First-principles data

formula	symmetry	lab value	method	remark	result
MgPd(110)/rhombohedral MoS₂(0001) contact	-	-	r²SCAN+rVV10 with HSE06 band edges	this method failed a lab check: a barrier's change between two metals on one substrate	E_c − E_F at the interface 0.493 eV; E_F − E_v at the interface 0.918 eV
vertical MoTeSe/HfSe₂ heterostructure of monolayers	-	-	r²SCAN+rVV10 with HSE06 band edges	-	ΔE_c (MoTeSe relative to HfSe₂) 0.553 eV
LaTe(100)/CeO₂(111)	-	-	r²SCAN+rVV10	-	shortest nearest-neighbor distance across the interface 2.19 Å; interfacial dipole -1.67 eV
Pm-3m RuAl(100) on P63mc InN(11-20)	-	-	r²SCAN+rVV10	-	shortest nearest-neighbor distance across the interface 1.92 Å; interfacial dipole 0.231 eV
Rh(110)/BAsO₄(100)	-	-	r²SCAN+rVV10	this method failed a lab check: work of separation	ideal work of separation (W_sep) 1.61 J m-2
α-Ta₂C	-	-	r2SCAN	-	bulk modulus K 273 GPa
trigonal La₂O₃(0001)/Sr₃GaN₃(0001)	-	-	r²SCAN+rVV10	-	ideal work of separation (W_sep) 1.00 J m-2; shortest nearest-neighbor distance across the interface 2.23 Å; interfacial dipole 0.928 eV
single-layer WSSe (Se side down) on an Au(100) electrode	-	-	r²SCAN+rVV10	-	unrelaxed W_sep 0.666 J m-2; monolayer–substrate separation 2.86 Å; WF of the contact 5.17 eV; change in E_vac after adding the 2D layer -0.0157 eV
Fm-3m Al(110) on Pm-3m ThTe(110)	-	-	r²SCAN+rVV10	-	ideal work of separation (W_sep) 1.58 J m-2; shortest nearest-neighbor distance across the interface 2.95 Å; contact potential 1.68 eV
Sc₄In₂O₉	P3̄c1	-	r2SCAN	-	work of adhesion at the interface with Ag(001) calculated with the r2SCAN functional 0.77 J m-2; r2SCAN wetting ratio with Ag(001) 0.38
PbZrO₃(011) with a MgF₂(100) overlayer	-	-	r²SCAN+rVV10 with HSE06 band edges	-	ΔE_v (MgF₂ relative to PbZrO₃) -4.30 eV; ΔE_c (MgF₂ relative to PbZrO₃) 1.80 eV
single-layer PtS₂ on a Rh(111) electrode	-	-	r²SCAN+rVV10	the sheet didn't stay whole	unrelaxed W_sep 2.02 J m-2; monolayer–substrate separation 2.04 Å; WF of the contact 5.23 eV; change in E_vac after adding the 2D layer 0.190 eV
vertical Bi₂Se₃/SnS₂ heterostructure of monolayers	-	-	r²SCAN+rVV10	-	interface binding energy 12.8 meV Å⁻²; interlayer distance d 3.38 Å; interfacial dipole -0.0142 eV
Al(111)/MgNb₂O₆(010)	-	-	r²SCAN+rVV10	-	shortest nearest-neighbor distance across the interface 1.83 Å; interfacial dipole 0.221 eV
BaCuScS₃	Cmcm	-	r2SCAN	-	net magnetic moment μ 0.00 μB/atom
2H-ZnSe	-	volume = 22.39 Å³/atom (diffraction)	r2SCAN	-	mean atomic volume 22.8 A^3/atom
Co₂FeGa(110)/HfGeTe₄(010)	-	-	r²SCAN+rVV10	-	shortest nearest-neighbor distance across the interface 2.49 Å; interfacial dipole -0.0345 eV
CaTiO₃(010)/TiO₂(101) [I4₁/amd], lattice match 3	-	-	r²SCAN+rVV10	-	ideal work of separation (W_sep) 1.21 J m-2; shortest nearest-neighbor distance across the interface 1.75 Å; interfacial dipole -2.06 eV
InP(111)B with a Se(101̄0) overlayer	-	-	r²SCAN+rVV10 with HSE06 band edges	-	ΔE_v (Se relative to InP) -0.269 eV; ΔE_c (Se relative to InP) -0.0761 eV
P42/mnm ZnF2(101) on Cmc21 Mg2PN3(100)	-	-	r²SCAN+rVV10	-	ideal work of separation (W_sep) 2.10 J m-2; shortest nearest-neighbor distance across the interface 1.88 Å; interfacial dipole 2.63 eV
BaCu on ZrO₂	-	-	r²SCAN with HSE06 band edges	a learned potential made the glass; doubtful	E_F − E_v at the interface 4.34 eV
Zn₃BeSe₄(100) slab	P4̄3m	-	r2SCAN	-	γ_surf 0.66 J m-2
R3m MoS2(0001) on P63/mmc GaS(0001)	-	-	r²SCAN+rVV10 with HSE06 band edges	-	ΔE_v (MoS₂ relative to GaS) 0.522 eV; ΔE_c (MoS₂ relative to GaS) -0.344 eV
R-3m RbSmO2(10-14) on I-42d CuGaSe2(101), fit 2	-	-	r²SCAN+rVV10	-	ideal work of separation (W_sep) 0.572 J m-2; shortest nearest-neighbor distance across the interface 1.79 Å; interfacial dipole -1.86 eV